Calculated properties

PBEsol run on HfO6Zr2 [No. 5] finished: bulk modulus B = 32 GPa
PET-OMAD-S (machine-learned potential) run on ordered Ta0.5Nb0.5P [No. 5] finished: bulk modulus B = 189 GPa
SevenNet-l3i5 (machine-learned potential) run on BaO6Ru2Sr [No. 38] finished: bulk modulus B = 138 GPa
RPBE run on ordered Sc0.5In0.5N [No. 123] finished: bulk modulus B = 169 GPa
optB88-vdW run on gold(I) iodide [No. 138] finished: bulk modulus B = 18 GPa [experiment: bulk modulus = 18.1 GPa (295 K, synchrotron powder XRD in a diamond-anvil cell to 3.3 GPa)]
PBEsol run on ordered AlP0.25As0.75 [No. 8] finished: bulk modulus B = 76 GPa
PET-MAD-S 1.6 (machine-learned potential) run on hcp palladium [No. 194] finished: bulk modulus B = 169 GPa [experiment: Pd (Fm-3m): bulk modulus = 176 GPa (cast)]
PET-OMat-S+D3(BJ) (machine-learned potential) run on W4Se7Te [Cm] finished: bulk modulus B = 54 GPa